DFT results

Pd5CoSi2Ge [Amm2], uniaxial [100] strain of -3% by PBEsol -> longest Ge bond length in the first coordination shell 2.667 angstrom, mean transverse normal strain 1.326 %
CsCl-type ruthenium aluminide by r2SCAN -> single-crystal elastic constant C44 137.6 GPa, polycrystalline Poisson's ratio ν (Hill average) 0.275, longitudinal acoustic velocity (polycrystalline average) 6.914 km/s, speed of sound (shear waves, polycrystal) 3.850 km/s, elastic-constant Debye temperature T_D 538.7 K; vs measured: Poisson's ratio 0.28 (polycrystal, experimental column of Table 8)
TaMoCuAl5 [P4/mmm] by SevenNet-0 (machine-learned potential) -> heat of formation -0.23 eV/atom
Sn3GeSe4 [Cm] by SevenNet-0 (machine-learned potential) (remark: doubtful: it includes the strain energy of another functional's geometry) -> heat of formation -0.28 eV/atom
delta-titanium nitride by AM05 -> single-crystal elastic constant C44 167.7 GPa; vs measured: C44 163 GPa (cubic)
Ni3Cu3Sn2 [Pm] by PBEsol -> cell volume per atom 13.0 Å3/atom
TiVP2 [Imm2], (010)-plane biaxial strain: +1.6% by PBE -> net magnetization 0.10 μ_B/atom
Na6SnWO8 [P2] by PBEsol -> cell volume per atom 12.3 Å3/atom